Simulation summary

PET-MAD-S 1.6 (machine-learned potential) run on BaTe3 (space group P-421m) finished: volume = 35.6 Å³ per atom
PET-OMat-S (machine-learned potential) run on NbO₈Ti₂V (space group C222, #21) finished: volume = 12.4 Å³ per atom
MACE-MPA-0 (machine-learned potential) run on GeHf₂O₆ (space group C222, #21) finished: volume = 22.2 Å³ per atom
PBEsol run on HfTiGe2Si2 (space group F222) finished: volume = 15.7 Å³ per atom
r2SCAN run on Bi2SeS2 (space group Pnma) finished: volume = 27.1 Å³ per atom
LDA run on SnSiO4 (space group Cmmm) finished: volume = 9.7 Å³ per atom
SevenNet-l3i5 (machine-learned potential) run on Li3PS2Se2 (space group P-421m) finished: volume = 21.8 Å³ per atom
PBEsol run on ScAlO3 (space group R3c) finished: volume = 9.8 Å³ per atom; vs experiment: ScAlO3 (Pnma): volume = 9.30 Å³/atom (293 K, diffraction)